Simulation summary

DFT-PBEsol run on RbGeO (I4/mmm, #139) finished: energy of formation = -0.88 eV per atom
PET-OMAD-S (machine-learned potential) run on Na4Al4As3P (P1, #1) (remark: without LO-TO splitting) finished: top optical phonon = 386 cm⁻¹
DFT-PBEsol run on MgMnTeO6 (P312, #149), P = 6 GPa (remark: not the ground state) finished: change in volume = -4.289 %
SevenNet-l3i5 (machine-learned potential) run on LaCoGe (P4/nmm, #129), (001) plane strained biaxially by -0.75% finished: energy relative to the unstrained cell = 0.708 meV/atom, mean in-plane stress, positive in tension = -0.707 GPa
DFT-r2SCAN run on NiBeZn2S4 (I-42m, #121) finished: density of states within about 0.2 eV of the Fermi level = 0.367 states/eV per atom, spin polarisation near the Fermi level = -99.85 %, largest spin moment on one atom = 1.342 μB
DFT-HSE06 run on Ag7Cu (I4/mmm, #139) finished: shear modulus (Hill average) = 33.06 GPa, Young's modulus (Hill average) = 88.46 GPa, elastic constant C11 = 113.9 GPa, elastic constant C12 = 82.38 GPa, elastic constant C13 = 77.00 GPa, elastic constant C33 = 117.4 GPa
rVV10 run on C8H24Cl2AgN4O8 (P-1) finished: density of states within about 0.4 eV of the Fermi level = 0.060 states/eV per atom
DFT-r2SCAN run on Ru2BiO6 (P-31m), +3% biaxial strain in the (0001) plane, other dimensions held finished: mean distance to the nearest neighbour = 2.030 Å, shortest distance from O to its first shell of neighbours = 1.979 Å, longest distance from O to its first shell of neighbours = 1.979 Å
DFT-HSE06 run on CuS (P3m1) finished: volume = 17.5 Å³ per atom [experiment: CuS (P63/mmc): volume 16.96 Å³/atom (295 K, diffraction)]
PET-OMat-S (machine-learned potential) run on SmMnGe (P4/nmm, #129) finished: energy of formation = -0.52 eV per atom
DFT-HSE06 run on FeCo3Ni3 (P63/m, #176) finished: density of states within about 0.4 eV of the Fermi level = 0.400 states/eV per atom, spin polarisation near the Fermi level = -46.31 %, largest spin moment on one atom = 3.236 μB
DFT-r2SCAN run on Cu5Al2 (I4/mmm, #139), P = 2.5 GPa finished: volume = 12.0 Å³ per atom
DFT-r2SCAN run on Ba2AgAuTe2F2 (P-4m2, #115) finished: volume = 24.7 Å³ per atom
DFT-PBEsol run on AuBe5-type UNi5, (001) plane strained biaxially by +2% (remark: without LO-TO splitting) finished: top optical phonon = 401 cm⁻¹
rev-vdW-DF2 run on Zr2Ti2Si3GeTe4 (Fmm2, #42) (remark: doubtful) finished: density of states within about 0.4 eV of the Fermi level = 0.258 states/eV per atom
DFT-r2SCAN run on La6P3As2Bi (C2/m, #12) finished: energy of formation = -1.73 eV per atom
MACE-MPA-0 (machine-learned potential) run on CdMn2SSe2 (Imm2) (remark: not the ground state) finished: shear modulus (Hill average) = 12.42 GPa, Young's modulus (Hill average) = 34.04 GPa, Poisson's ratio (Hill average) = 0.371, longitudinal speed of sound in a polycrystal = 3.740 km/s, transverse speed of sound in a polycrystal = 1.694 km/s, elastic Debye temperature = 191.0 K
DFT-PBEsol run on CoNi3PtGe (P3m1, #156) finished: energy of formation = -0.12 eV per atom
LAK run on K4Au2PBi (Amm2, #38), uniaxial strain ∥ [100]: -2% (remark: doubtful) finished: hole mass (harmonic mean over directions) = 1.287 m_e
GW (G0W0@PBEsol) run on C22H12S2 (P21, #4), +3% shear, axes [010] and [100] (remark: doubtful: the cells may differ in a second way, such as a distortion that only some of them made, so their differences needn't come from the stated change) finished: calculated smallest direct gap = 2.751 eV
DFT-PBEsol run on Y3Rh2ZnIn3 (P-62m, #189) finished: density of states within about 0.2 eV of the Fermi level = 0.626 states/eV per atom
r²SCAN+D3(BJ) run on C6H6Br2N2O (P-1, #2) finished: volume = 11.6 Å³ per atom
DFT (LDA) run on In3As2Sb (Immm, #71), (001) plane strained biaxially by +1% finished: volume = 23.7 Å³ per atom
DFT-HSE06 run on Hf3B2N (P-3m1, #164) finished: energy of formation = -0.96 eV per atom
DFT-r2SCAN run on Ta2Co (I4/mcm, #140), uniaxial strain ∥ [001]: -1.6% finished: calculated band gap = 0.00 eV [experiment: unstrained Ta2Co (C16, I4/mcm): band gap 0 eV (a metal, no gap)]
MACE-MPA-0 (machine-learned potential) run on LiSc4Ir2 (R-3m, #166) finished: shear modulus (Hill average) = 32.09 GPa, Young's modulus (Hill average) = 86.75 GPa, elastic constant C11 = 140.0 GPa, elastic constant C12 = 78.96 GPa, elastic constant C13 = 77.89 GPa, elastic constant C33 = 128.6 GPa
DFT (LDA) run on U2Ni3Al (P63/mmc), +1.6% uniaxial strain along [11-20] finished: calculated band gap = 0.00 eV
DFT-r2SCAN run on CaMnWO6 (P312, #149) finished: density = 5.605 g/cm³, mean distance to the nearest neighbour = 1.955 Å, lattice constant a = 5.047 Å, lattice constant c = 5.034 Å, mean distance from the Ca site to its 6 nearest neighbours = 2.384 Å
DFT-r2SCAN run on Au6In2SnSb (P-6m2, #187) finished: density = 12.46 g/cm³, mean distance to the nearest neighbour = 2.742 Å, lattice constant a = 4.743 Å, lattice constant c = 11.30 Å, mean distance from the Au site to its 11 nearest neighbours = 3.014 Å
BEEF-vdW run on TaMoTe4 (Amm2, #38) finished: volume = 27.9 Å³ per atom
DFT-r2SCAN run on HfZrMo4O16 (C2, #5), (001) plane strained biaxially by -1% finished: longest distance from Hf to its first shell of neighbours = 2.258 Å, strain normal to the (001) plane = 0.754 %
MACE-MPA-0 (machine-learned potential) run on NbTiW4CN5 (Pm, #6) finished: shear modulus (Hill average) = 141.3 GPa, Young's modulus (Hill average) = 375.0 GPa, Poisson's ratio (Hill average) = 0.327, longitudinal speed of sound in a polycrystal = 6.461 km/s, transverse speed of sound in a polycrystal = 3.276 km/s, elastic Debye temperature = 506.2 K